DFT results

beta-Y2Si2O7 by GW (G₀W₀@PBE) -> calculated band gap 7.0 eV
cubic PtK2Br6 (Fm-3m) by PBE -> volume 33 Å3/atom; vs experiment: volume 30.80 Å³/atom (diffraction)
trigonal Cd2SSe (P3m1), (11-20) surface plane, 6.3 Å thick film by PBE+D3(BJ) (remark: doubtful: it includes the strain energy of another functional's geometry) -> surface energy per unit area 0.6 J/m2
eta2-AlCu (C2/m), (100) surface, 13.9 Å film by r2SCAN -> electron work function 4.0 eV
CsRbPdCl6 (F-43m) by PBEsol -> mean high-frequency relative permittivity 3.621, direction-averaged n(0) 1.903, birefringence Δn (ne − no) 0.000
monoclinic GaIn2Se2S (Cm) by SevenNet-l3i5+D3(BJ) (machine-learned potential) -> volume 27 Å3/atom
tetragonal RuHfSr2O6 (I4/m), Va_O× center (6-fold site), periodic cell with 30 atoms by PBEsol (remark: doubtful) -> electronic DOS in a window of about ±0.4 eV centered on the Fermi energy 0.356 states/eV per atom, cell spin magnetic moment 5.999 μB, largest local spin magnetic moment μ_spin 1.674 μB
AlN, (10-10) surface plane, 10.8 Å thick film by PET-MAD-S 1.6 (machine-learned potential) -> surface energy per unit area 2.4 J/m2
2H-Ag, (0001) surface plane, 7.1 Å thick film by r2SCAN -> surface energy per unit area 0.9 J/m2; vs experiment: Ag (Fm-3m): mean surface energy 1.14 J/m² (crystal-vapour)
Ta3SiC4 (P-43m), Ga substituting for Ta, 16.7% Ga by PBEsol (remark: doubtful: the average over energy may be far from the value at the Fermi level itself, and can even change the other way) -> electronic DOS in a window of about ±0.4 eV centered on the Fermi energy 0.451 states/eV per atom
monoclinic NbYO4 (P2/c), (001) surface plane, 13.1 Å thick film by PBE -> ionization energy 7.0 eV
hexagonal Pd6SiGe2 (P-6) by PET-OMat-S (machine-learned potential) -> bulk modulus B0 150 GPa
rhombohedral ZnGaInO4 (R3m), Ga_In× center, periodic cell with 28 atoms by HSE06@PBE -> calculated widest band gap in the vicinity of the Fermi level 2.983 eV, calculated E_LUMO − E_HOMO 2.983 eV; vs experiment: undoped ZnGaInO4 (R-3m): band gap 3.5 eV (single crystal)
monoclinic AlIn4P3Sb2 (Cm), Al_In× center (site 2 of 4), 30-atom cell, chemical potentials of the pure elements by PBEsol -> ΔEf -0.3 eV
4H-SnS2, two-dimensional crystal, 2L by PBE+D3(BJ) -> cleaving energy 0.3 J/m2
hexagonal VBC (P-6m2), (11-20) surface plane, 6.9 Å thick film by LDA -> surface energy per unit area 2.2 J/m2
ReMn5Pt2 (P4/mmm), neutral Pt vacancy (next to 12 Mn), 32-atom cell, from the pure elements by PET-OMat-S (machine-learned potential) -> ΔEf 3.3 eV
TiO2, (001) slab, ~9 Å thick by TPSS -> ionization energy 6.6 eV
β-Ge3N4 (P63/m), (0001) surface, 6.2 Å film by PBEsol -> ionization energy 6.3 eV
CoCu2 (I4/mmm) by EAM (force field) -> single-crystal elastic constant C44 84.47 GPa, VRH Poisson's ratio 0.308, polycrystalline longitudinal sound velocity 4.793 km/s, speed of sound (shear waves, polycrystal) 2.523 km/s, θD from elastic constants 371.0 K
tetragonal NbP (I4_1md), (110) surface plane, 4.7 Å thick film by PBE -> electron work function 4.7 eV
tetragonal TaMgN2 (P4/mmm), (110) surface plane, 10.9 Å thick film by LDA (remark: doubtful: it includes the strain energy of another functional's geometry) -> surface energy per unit area 1.6 J/m2
SnHfSe4, two-dimensional crystal by MS2 -> electron work function 6.0 eV
monoclinic In4P3As (Cm) by PBEsol -> polycrystalline longitudinal sound velocity 4.588 km/s, speed of sound (shear waves, polycrystal) 2.471 km/s, θD from elastic constants 277.4 K